DFT results

At the HSE06 level, ZnSc4As4S (R3m) (-1.5% uniaxial strain along [11-20]) shows a calculated band gap of 1.88 eV.
According to HSE06+D3(BJ), C12H16CdN2Te8 (C2/m) has a calculated band gap of 0.00 eV.
As measured, unstrained UNi2Ge2 (ThCr2Si2 type, I4/mmm) has a band gap of 0 eV (a metal, no gap). According to PBEsol+SOC, UNi2Ge2 (I4/mmm) (+3% biaxial strain in the (100) plane) has a calculated band gap of 0.00 eV.
According to PBEsol, Nb2Mo3 (C2/m) has a calculated band gap of 0.00 eV.
According to DD-PBE0, C2HgN2S2 (C2/m) has a calculated band gap of 4.36 eV.
At the r²SCAN50 level, Li2ZnTi3O8 (P2_13) (+1.6% biaxial strain in the (001) plane, other dimensions held) shows a calculated band gap of 8.44 eV.
At the HSE06 level, MgZnSiAl2 (I4mm) shows a calculated band gap of 0.00 eV.
According to r2SCAN, C16H6Cl2N4 (P21/c) (at 2 GPa) has a calculated band gap of 1.41 eV.
At the HISS level, UCd2P2O10 (C2/m) shows a calculated band gap of 4.74 eV.
As measured, unstrained V3Sn (Pm-3n) has a band gap of 0 eV (a metal, no gap). At the BEEF-vdW level, A15 V3Sn (-3.6% uniaxial strain along [111]) shows a calculated band gap of 0.00 eV.
At the vdW-DF-cx level, KBrF2 (R-3m) shows a calculated band gap of 2.39 eV.
At the HSE12 level, CdPdPtGe2 (I-4m2) shows a calculated band gap of 0.00 eV.
At the PBEsol level, Rh2Ni7 (Fmmm) shows a calculated band gap of 0.00 eV.
As measured, PdCoO2 (R-3m) has a band gap of 0 eV (delafossite, metallic, no gap). According to vdW-DF3-opt2, delafossite PdCoO2 (R-3m) has a calculated band gap of 0.00 eV.
According to HSE06, Mn4N (Pm-3m) (+0.8% uniaxial strain along [111]) has a calculated band gap of 0.00 eV.
At the r2SCAN level, KGaOS (Pmm2) (on the lattice of KGaOSe) shows a calculated band gap of 0.00 eV.